DFT results

Formula  Symmetry  System  Method  Remark  Magnetization M [μB/atom]  observed
gupeiite (Fe3Si)  -  -0.8% uniaxial strain along [001]  LDA  -  1.0  unstrained Fe3Si (Fm-3m): saturation moment per atom = 1.2 μB (saturation magnetization)
CoNi5  P4/mmm  +0.8% uniaxial strain along [110]  r2SCAN  -  0.9  -
Cs2MoOBr5  I4mm  -  PBEsol+SOC  -  0.1  -
WRuCoNi  Pmmm  -  OFR2  -  0.2  -
FrIrF6  R-3  -  rev-vdW-DF2  -  0.2  -
Zr2VSe3Te3  P3m1  -  PBEsol  -  0.1  -
Hf4VRu  P4/mmm  -  r2SCAN  not the ground state  0.6  -
Cr3Si  Fm-3m  -1.6% uniaxial strain along [001]  LDA  doubtful  0.5  -
CrFe4Pt  F-43m  -  r2SCAN+rVV10  -  2.5  -
Sr2CaRuO6  I4/m  -  HSE06  -  0.2  -
CrCoNi2  P4/mmm  -  MS-PBEl  -  0.9  -
SnGeMoSiO6  R3  -  r2SCAN  -  0.2  -
CoNiZnSn  F-43m  -  MVS  -  0.3  -
CrCu5  Cmmm  -  HSE06  -  0.0  -
FeGe2  I4/mcm  +2.4% biaxial strain in the (110) plane, other dimensions held  OFR2  -  0.5  -
MnRh2Al3  P4/mmm  -0.75% biaxial strain in the (001) plane  LDA (VWN)  -  0.4  -
Mn2F3I  Cm  -  r2SCAN+rVV10  not the ground state  1.7  -
Mn2Ge  P6_3/mmc  +0.5% biaxial strain in the (0001) plane  OFR2  -  1.5  -
CrAu4  C2/m  +4.5% biaxial strain in the (001) plane  PBEsol  -  0.0  -
PdNiBr6  R-3  -  r2SCAN  not the ground state  0.2  -
Ti2Zn  P6_3/mmc  on the lattice of Ti2Al  r2SCAN  doubtful: the cells may be in different spin or electronic states, so their differences needn't come from the stated change  0.7  -
BaMnWO6  P312  -  HSEsol  -  0.3  -
ZnMnF6  R-3  -  r2SCAN+rVV10  -  0.4  saturation moment per atom = 0.359 μB (LiSbF6 type, 4.2 K, magnetization vs 1/H)
RbOsF6  R-3m  on the lattice of CsOsF6  r2SCAN+D3(BJ)  -  0.4  -
CoGa2Se4  I-42m  +1.5% biaxial strain in the (001) plane  HISS  -  0.0  -
VTe2  P-3m1  +2.4% shear strain between [1-100] and [0001]  HISS  -  0.5  -
V3Nb3Pt2  R32  on the lattice of Ta3Nb3Pt2  r2SCAN  -  0.4  -
FePd  I4_1/amd  -  LDA  -  1.6  Fe0.5Pd0.5 (alloy, Fm-3m): saturation moment per atom = 1.586 μB
NiCoS2  P-4m2  +0.5% uniaxial strain along [100]  r2SCAN+rVV10  -  0.0  -
Ba2CoZnO2Se2  P3m1  on the lattice of Sr2CoZnO2Se2  PBEsol  -  0.4  -
VWTaO6  P4_2nm  -  r2SCAN  not the ground state  0.2  -
Ba2FeO3  Immm  -  LDA  -  0.4  -